Computed values

crystal	symmetry	system	experiment	method	result
MgSiN$_{2}$ (magnesium silicon nitride)	P3m1, no. 156	biaxial ε$_{∥}$ = +0.5%, (0001) plane	unstrained MgSiN2 (Pna21): static permittivity 9.5 (powder)	RPBE	static relative permittivity 10.0
Co4NiSi10	Immm	at 2 GPa	-	SevenNet-0 (machine-learned potential)	atomic volume 12.8 A^3/atom
Sr2MnGe2O7	P-421m	-	a = 8.287, c = 5.319 Å (295 K, powder XRD)	PBE+U	unit cell dimension a 8.391 angstrom; c 5.399 angstrom
berndtite (tin disulfide)	P$\bar{3}$m1, no. 164	biaxial ε$_{∥}$ = -0.8%, (0001) plane	unstrained SnS2 (CdI2 type, berndtite, P-3m1): band gap 2.2 eV	HSE06@PBE	calculated band gap 2.13 eV
Bi2TiAlO6	R3	-	-	MACE-MPA-0 (machine-learned potential)	isotropic shear modulus μ (Hill approximation) 42.54 GPa; isotropic Young's modulus in the Voigt–Reuss–Hill (VRH) scheme 113.5 GPa; elastic tensor component C$_{11}$ 210.2 GPa; elastic tensor component C$_{12}$ 121.5 GPa; elastic tensor component C$_{13}$ 63.23 GPa; elastic tensor component C$_{33}$ 148.1 GPa
ordered Sr$_{0.5}$Ca$_{0.5}$TiO$_{3}$	I$\bar{4}$2m, no. 121	biaxial ε$_{∥}$ = -1.5%, (001) plane	-	PET-OMat-S (machine-learned potential)	strain energy 4.977 meV atom⁻¹; average of the two in-plane principal stresses (tension taken as positive) -4.546 GPa
delafossite cuprous aluminate	R$\bar{3}$m, no. 166	biaxial ε$_{∥}$ = +2.4%, (0001) plane	-	PET-OMAD-S (machine-learned potential)	strain energy 11.47 meV atom⁻¹; average of the two in-plane principal stresses (tension taken as positive) 7.362 GPa
cubic hafnia	Fm$\bar{3}$m, no. 225	-	volume 11.15 Å³/atom (diffraction)	MACE-MPA-0 (machine-learned potential)	atomic volume 10.9 A^3/atom
NiCu4Al5	C2/m	on the lattice of AgCu4Al5	-	DFT (LDA)	D(E) averaged from about 0.2 eV below to about 0.2 eV above E$_{F}$ 0.257 states/eV per atom
In (indium)	P6/mmm, no. 191	-	In (I4/mmm): volume 26.14 Å³/atom (diffraction)	DFT (PBEsol)	atomic volume 26.4 A^3/atom
K$_{2}$NaMnF$_{6}$	I4/mmm, no. 139	-	-	PBE+U	maximum spin magnetic moment on a single atom 3.810 μB
WMoC	R3m, no. 160	-	-	DFT (PBEsol)	atomic volume 12.2 A^3/atom